| Crystal | Space group | System | measured | Theory | Remark | Result |
|---|---|---|---|---|---|---|
| BeZnO2 | P3m1 | - | - | r²SCAN+D3(BJ) | - | ΔE$_f$ -2.1 eV per atom |
| Rh$_3$La | R-3m | - | volume 18.06 Å³/atom (diffraction) | RPBE | - | mean atomic volume 19 Å^3/atom |
| Al$_6$P$_3$As$_2$Sb | C2 | - | - | GGA-PBEsol | - | lattice parameter a 12.64 Å; lattice parameter b 5.650 Å; c 7.998 Å; density 3.227 g/cm³; ⟨d$_{NN}$⟩ 2.419 Å; interaxial angle β in the conventional cell 108.5 degrees |
| Mo$_2$TaTi | P4/mmm | - | - | r²SCAN | - | ΔE$_f$ -0.1 eV per atom |
| ScTi$_2$LaO$_6$ | Cm | - | - | r²SCAN | doubtful: it includes the strain energy of another functional's geometry | ΔE$_f$ -3.3 eV per atom |
| SnPbO$_2$S | P4/mmm | lattice fixed to that of BaSnO$_2$S | - | GGA-PBE | doubtful | near-Fermi-level density of states (DOS, window half-width ≈ 0.2 eV) 0.106 states/eV per atom |
| GeZrCSn | P3m1 | - | - | rev-vdW-DF2 | - | ΔE$_f$ 0.4 eV per atom |
| RhTi | P4/mmm | +2.4% biaxial strain parallel to (001) | - | SevenNet-0 (machine-learned potential) | - | strain energy E$_s$ 1.945 meV/atom; half-trace of the in-plane stress tensor (compression negative) 0.846 GPa |
| rutile SnO2 | P42/mnm | +2% biaxial strain in the (001) plane, other dimensions held | - | PBE+D3(BJ) | - | softest optical mode frequency at q = 0 (negative if unstable) 101.2 cm⁻¹ |
| ReMo$_3$S$_8$ | Pmm2 | - | - | PBE+D3(BJ) | - | mean atomic volume 17 Å^3/atom |
| InNaO | P4/mmm | -0.75% biaxial strain in the (001) plane | - | revTPSS | - | near-Fermi-level density of states (DOS, window half-width ≈ 0.2 eV) 0.221 states/eV per atom; mean magnitude of the group velocity on the Fermi surface 5.495 10⁵ m/s |
| SnHfSi$_2$O$_8$ | I-4m2 | - | - | GGA-PBE | - | softest optical mode frequency at q = 0 (negative if unstable) 141.9 cm⁻¹; ε$_∞$ (isotropic average) 3.982 |
| Pt$_2$Co$_3$Fe$_5$ | P4/mmm | - | - | rev-vdW-DF2 | doubtful: it includes the strain energy of another functional's geometry | ΔE$_f$ -0.1 eV per atom |
| In$_4$TeSe$_2$S | P3m1 | - | - | PBE+D3 | doubtful: it includes the strain energy of another functional's geometry | ΔE$_f$ -0.5 eV per atom |
| Al$_7$Te$_{10}$ | R32 | - | - | PBE+D3(BJ) | - | CBM effective mass 0.81 m_0 |
| Y2Al3BN6 | Cm | at 4.5 GPa | - | GGA-PBE | - | mean atomic volume 12 Å^3/atom |